DFT results

We ran DFT (r2SCAN) on the (311) surface of rock-salt LaO [Fm-3m] and found that its workfunction is 2.44 eV. We ran DFT (r2SCAN) on ThCu2Si2 [I4/mmm] and found that its width of the hyperbolic energy window is 0.00 eV, its metric chroma (C*) is 2, its L* is 77, its a* (+ red, − green) is -1, its CIE b* is -2 and its smallest principal plasma frequency ħω_p is 3.16 eV. When barium tetragermanate (BaGe4O9) [P321] is calculated with Boltzmann equation in the hybrid HSE06, the HSE06-BTE average phonon linewidth normalized by frequency at room temperature is 1.40 %. We ran r2SCAN+U on Sr2CrNbO6 (11-20) [P6_3/mmc] and found that its VBM depth below vacuum is 5.43 eV. In experiments on ZrPd (Cm), the formation enthalpy is -0.6353 eV/atom (high-temperature mixing calorimetry at 1400 K). When CrB-type ZrPd is calculated with revTPSS, the formation energy is -0.63 eV/atom. When TiTa2Mo [F-43m] is calculated with DFT (r2SCAN), the magnetic moment per atom is 0.00 μB/atom. When the (110) surface of NbPd7 [C2/m] is calculated with DFT (r2SCAN), the surface energy is 1.69 J m⁻². When Ag2ZnSiSe4 [Pc] is calculated with DFT (r2SCAN), the formation energy is -0.47 eV/atom. Experimentally, AlSb (zincblende, F-43m) has a work function of 4.86 eV. We ran r2SCAN+rVV10 on the (10-10) surface of AlSb [P63/mmc] and found that its workfunction is 4.56 eV. When CaAuGa (201) [Pnma] is calculated with DFT (r2SCAN), the surface energy is 0.92 J m⁻². We ran phonons alone in r2SCAN, at 300 K on Dy4Se3 [R-3m] and found that its mean free path of conduction electrons at room temperature with the r2SCAN meta-GGA is 5.0 nm. As measured, LaGaO3 (Pnma) has a band gap of 4.4 eV. We ran hybrid DFT (HSE06) on orthorhombic perovskite lanthanum gallate and found that its calculated band-gap energy is 5.48 eV. We ran DFT (r2SCAN) on LiMg2Ag2 [Cmcm] and found that its magnetic moment per atom is 0.00 μB/atom. When Sr10(PO4)6S [P-3] is calculated with DFT (r2SCAN), the calculated minimum direct band gap is 3.89 eV. When manganese(IV) selenite (Mn(SeO3)2) [P2_1/c] is calculated with r2SCAN+U, the magnetic moment per atom is 0.33 μB/atom. We ran derived from displacements and Berry phases for the dielectric response (r2SCAN) on Gd2Mo3O12 [P-421m] and found that its mean infrared-active phonon frequency is 152 1/cm. We ran r2SCAN+rVV10 on GaSb3Se6 [P2_1/m] and found that its magnetic moment per atom is 0.00 μB/atom. We ran HSE06+D3 on Sn2Te3 [R-3m] (remark: without scattering by electrons; metallic, and in good metals electrons carry most of the heat; the lattice part leaves out scattering by electrons, so may be too high) and found that its 300 K lattice thermal conductivity (LTC) along a from the Peierls–Boltzmann equation using HSE06 is 2.68 W m⁻¹ K⁻¹, its κ_ph,b (300 K, HSE06 BTE) is 2.68 W m⁻¹ K⁻¹, its BTE-predicted c-direction phonon thermal conductivity κ_ph at room temperature in HSE06 is 1.82 W m⁻¹ K⁻¹, its lattice thermal conductivity along the most conductive direction at room temperature from the Boltzmann transport equation with HSE06 is 2.68 W m⁻¹ K⁻¹ and its orientation-averaged phonon thermal conductivity at room temperature excluding phonon-isotope scattering (BTE with the HSE06 hybrid functional) is 2.43 W m⁻¹ K⁻¹. We ran DFT (r2SCAN) on Sr2SbCl [I4_1/amd] and found that its magnetic moment per atom is 0.00 μB/atom. When magnesium chromate (MgCrO4) [Cmcm] is calculated with r2SCAN+U with the gap of HSE06, with independent particles, the Im(ñ) of the film at 193 nm is 0.87 and the refractive index n of the film at 193 nm is 2.32. Experiment gives BaF2 (Fm-3m) a formation enthalpy of -1207.1 kJ/mol, or -4.1703 eV/atom (298 K). We ran DFT (r2SCAN) on cubic barium fluoride and found that its formation energy is -4.18 eV/atom. When Zr4Os2N [Fd-3m] is calculated with DFT (r2SCAN), the middle principal plasma frequency normalised by the highest is 1, the fraction of incident solar radiation absorbed by a flat surface is 42 %, the T_vis (daylight, 10 nm thick film) is 17 %, the plasmonic figure of merit −ε′/ε″ at 633 nm is 0.00, the 633 nm reflectivity is 55 % and the reflectance difference between polarizations at 633 nm is 0 points. We ran DFT (r2SCAN) on BaAu3Zn2 [Cmcm] and found that its G is 22 GPa and its Young's modulus is 60 GPa. When LiScSiO4 [Pnma] is calculated with Boltzmann equation in r2SCAN, the fractional contribution of intermode tunnelling to κ_ph at room temperature from the phonon Boltzmann equation in r2SCAN is 13.05 %, the highest-to-lowest directional ratio of lattice thermal conductivity κ_l at room temperature obtained by solving the BTE with r2SCAN force constants is 1.37, the lattice contribution to the thermal conductivity along the least conducting axis at room temperature, calculated by solving the BTE with the r²SCAN functional is 4.00 W m⁻¹ K⁻¹, the mean relative spectral width of the phonon modes at room temperature from Boltzmann transport theory at the r²SCAN level is 3.48 % and the Tr(κ_L)/3 (r2SCAN, T = 300 K) is 4.79 W m⁻¹ K⁻¹. We ran r2SCAN+U on MgMn3Cr8O16 [P-4m2] and found that its cell volume per atom is 10.7 A^3/atom. When Cs2HgSe2 [I4/mmm] is calculated with hybrid DFT (HSE06), the magnetic moment per atom is 0.00 μB/atom. We ran DFT (r2SCAN) on the (101) surface of ScRhGa3 [Pnma] and found that its surface energy is 1.21 J m⁻². We ran hybrid DFT (HSE06) on Zr2TiO6 [P4_2/mnm] and found that its calculated band-gap energy is 4.20 eV. We ran DFT (r2SCAN) on DyRhSi [Pnma] and found that its r2SCAN London penetration depth λ_L in the clean limit, including any SOC correction is 78 nm, its ξ_0 (clean limit, r2SCAN + any SOC correction) is 866 nm, its λ_ep⟨(ħω)²⟩ in r²SCAN, including any correction for spin–orbit coupling is 175 meV² and its ω_log (r2SCAN, with any SOC correction) is 14.7 meV. We ran Boltzmann equation in r2SCAN+rVV10 on MgHgTeSe [R3m] and found that its fractional contribution of intermode tunnelling to κ_ph at room temperature from the phonon Boltzmann equation in r2SCAN is 6.00 %, its highest-to-lowest directional ratio of lattice thermal conductivity κ_l at room temperature obtained by solving the BTE with r2SCAN force constants is 2.13, its lattice contribution to the thermal conductivity along the least conducting axis at room temperature, calculated by solving the BTE with the r²SCAN functional is 0.91 W m⁻¹ K⁻¹, its mean relative spectral width of the phonon modes at room temperature from Boltzmann transport theory at the r²SCAN level is 6.90 % and its isotropically averaged lattice contribution to the thermal conductivity at room temperature (vdW-corrected r2SCAN) is 1.59 W m⁻¹ K⁻¹. When Ho5SiSe5 (101) [C2/m] is calculated with DFT (r2SCAN), the workfunction is 3.40 eV. When CdZn3Te4 [P-43m] is calculated with strained cells' stresses (r2SCAN+rVV10), the longitudinal elastic stiffness given to AMSET is 77 GPa.